SnTi$_{3}$CGe$_{3}$ [P3m1, trigonal] by HSE06 hybrid DFT -> average volume per atom 18.4 A^3/atom
SrSnO$_{2}$ [Pmmn, orthorhombic] by r2SCAN meta-GGA -> average volume per atom 21.1 A^3/atom
PbZn$_{3}$Se$_{2}$Te$_{2}$ [R3m, rhombohedral] by HSE06 hybrid DFT -> average volume per atom 29.3 A^3/atom
FePt$_{2}$Ni [P4/mmm, tetragonal], +1% biaxial strain in the (001) plane by HSE03 -> average volume per atom 13.9 A^3/atom
calcium zirconate [R$\bar{3}$c, rhombohedral] by rigid-ion Morse (force field) -> average volume per atom 13.3 A^3/atom; vs measured: CaZrO3 (Pm-3m): volume = 12.99 Å³/atom (diffraction)
NiCuGe [Amm2, orthorhombic] by r2SCAN meta-GGA -> average volume per atom 13.9 A^3/atom
VMn$_{2}$ [I4/mmm, tetragonal] by MACE-MPA-0 (machine-learned potential) -> average volume per atom 11.9 A^3/atom
RbCl$_{2}$F [P4/mmm, tetragonal] by SCAN -> average volume per atom 26.5 A^3/atom